DFT (r2SCAN) gives LiVOsSn in F-43m, no. 216 (constrained to the LiNbOsSn lattice) a G_VRH of 34.93 GPa, a Young's modulus E in the Hill approximation of 95.78 GPa, a c11 of 179.4 GPa, a c12 of 96.07 GPa and a c44 of 31.04 GPa.

DFT-PBEsol gives CaIn3 in Pm-3m, no. 221 a volume per atom of 25 A^3/atom.

MS2 predicts that Mn2RuGa in P4/mmm (on the lattice of Mn2FeGa) has a net magnetization of 1.3 μ_B/atom. Measurements on Mn2RuGa (C1b, F-43m) find a saturation moment per atom of 0.1 μB (cubic film).

DFT (r2SCAN) gives MoPt5Cu4 in P4/mmm, no. 123 (-2% (001) biaxial strain) a density of electronic states g(E) within roughly 0.2 eV on either side of the Fermi level of 0.685 states/eV per atom, a strain energy of 9.229 meV atom⁻¹ and a mean biaxial stress (tension positive) of -5.434 GPa.

DFT-PBEsol gives Fe3B in I-42m, no. 121 (-1.2% (100) biaxial strain) a volume per atom of 9 A^3/atom.

M06-SX predicts that K3AlF6 in I4/m, no. 87 has a calculated band gap of 9.2 eV.

MACE-MPA-0+D3(BJ) (machine-learned potential) gives BeCuGaTe3 in Cc, no. 9 a wavenumber of the lowest-lying optical phonon at the Brillouin zone centre (negative if imaginary) of 50.05 1/cm.

DFT-PBEsol predicts that W4Fe5Ge in P4/mmm, no. 123 has a net magnetization of 0.7 μ_B/atom.

DFT-PBEsol predicts that Zr2S3 in C2/m, no. 12 (ε_[100] = -0.75%, uniaxial) has a density of electronic states g(E) within roughly 0.2 eV on either side of the Fermi level of 0.439 states/eV per atom, a strain energy of 0.406 meV atom⁻¹ and a σ (uniaxial, tension positive) of -0.921 GPa.

DFT-PBEsol predicts that Hf2W2N3 in Imm2, no. 44 has a density of electronic states g(E) within roughly 0.2 eV on either side of the Fermi level of 0.481 states/eV per atom.

DFT-PBEsol predicts that MgZnMo2P4 in P-3m1, no. 164 has a density of electronic states g(E) within roughly 0.2 eV on either side of the Fermi level of 0.240 states/eV per atom.

MS-PBEl predicts that Cu4SiGeTe6 in Cm, no. 8 has a density of electronic states g(E) within roughly 0.4 eV on either side of the Fermi level of 0.209 states/eV per atom.

DFT-PBEsol gives Ti2NbCu6Al3 in P4/mmm (-1.5% biaxial strain in the (001) plane, other dimensions held) a density of electronic states g(E) within roughly 0.4 eV on either side of the Fermi level of 0.612 states/eV per atom, a spin polarization near the Fermi level of 0.31 %, a maximum site-projected spin moment of 0.383 μ_B, a strain energy of 6.152 meV atom⁻¹ and a mean biaxial stress (tension positive) of -5.027 GPa.

DFT (r2SCAN) gives KInO2 in R-3m a calculated direct gap E_g,dir of 2.947 eV.

DFT (r2SCAN) predicts that Be4FeSn in F-43m, no. 216 has a volumetric mass density of 5.886 g cm⁻³, a mean distance to the closest neighbouring atom of 2.290 Å, an a-axis lattice constant of 6.194 Å and an average Sn-site bond length (16 nearest neighbors) of 2.600 Å.

DFT (r2SCAN) predicts that BaTi2O5 in C2/m (at 4 GPa) has a volume per atom of 12 A^3/atom. In experiments on BaTi2O5 (C2/m) at ambient pressure, the volume is 12.68 Å³/atom (diffraction).